DFT results

PBEsol predicts that ZnMgLi<sub>2</sub>H<sub>6</sub> (R3) has a calculated smallest direct gap of 2.417 eV. Experimentally, unstrained CdSiAs2 (I-42d) has a band gap of 1.6 eV. PBEsol predicts that chalcopyrite cadmium silicon diarsenide (biaxially strained by -1% in the (100) plane) has a calculated smallest direct gap of 0.644 eV. DD-RSH-CAM gives CdBa<sub>2</sub>O<sub>3</sub> (C2/c) (same cell size and shape as Ba<sub>2</sub>ZnO<sub>3</sub>) a calculated smallest direct gap of 4.854 eV. HSE06 predicts that PNO (Cc) (biaxially strained by +3% in the (001) plane) has a calculated smallest direct gap of 7.053 eV.